Calculated properties

Within HSE06, IrGe2 [Pnnm] is found to have an average DOS within approximately ±0.2 eV of the Fermi level of 0.290 states/eV per atom. Ag2ZnBr4 [I-4] (lattice fixed to that of Ag2ZnCl4) was studied in LDA, where its calculated Eg (direct) equals 1.616 eV. As measured, TeO2 (P41212) has a volume of 14.70 Å³/atom (diffraction). TeO2 [C2] was studied in SevenNet-0 (machine-learned potential), where its volume per atom equals 16.2 Å³ per atom. Within AM05, TiSiO4 [I-4m2] (remark: without LO-TO splitting) is found to have a top zone-centre optical mode of 803 1/cm. LaLuCu2O2Se2 [P4mm] (-1.6% [100] uniaxial strain) was studied in r2SCAN+D4 (remark: without LO-TO splitting), where its top zone-centre optical mode equals 510 1/cm. Within PBEsol, Ba2Ga [I4/mcm] is found to have a density of 4.658 g/cc, an average nearest-neighbor distance ⟨dNN⟩ of 3.464 angstrom, a length of lattice vector a of 8.021 angstrom, a lattice constant c of 7.633 angstrom and a mean distance between the gallium site and the 10 closest atoms of 3.534 angstrom. fergusonite LaNbO4 [C2/c] (+1.6% uniaxial strain along [001], other dimensions held) was studied in r²SCAN, where its strain energy Es equals 1.968 meV/atom and its σ (uniaxial, tension positive) equals 2.767 GPa. Mo2PtRh [Pmm2] was studied in PBEsol, where its wavenumber of the lowest-lying optical phonon at the Brillouin zone centre (negative if imaginary) equals 121.3 1/cm, its electron-phonon coupling constant λ equals 0.316 and its electronic mean free path ℓ at room temperature equals 9.341 nm. L12 TiAl3 [Pm-3m] was studied in HSE06, where its volume per atom equals 15.5 Å³ per atom. LuVN2 [P63/mmc] was studied in PBEsol+DMFT, where its maximum long-time d-shell magnetic moment in the paramagnetic phase equals 0.000 Bohr magnetons and its largest instantaneous d-shell moment m_inst equals 1.706 Bohr magnetons. KNa3Cu2As2 [Pm] was studied in PBEsol, where its calculated bandgap energy equals 0.55 eV. Experimentally, AlN (F-43m) has a smallest direct gap of 5.93 eV (film, spectroscopic ellipsometry). Within HSE06, AlN [R3m] (+1.6% uniaxial strain along [0001], other dimensions held) is found to have a calculated Eg (direct) of 5.482 eV.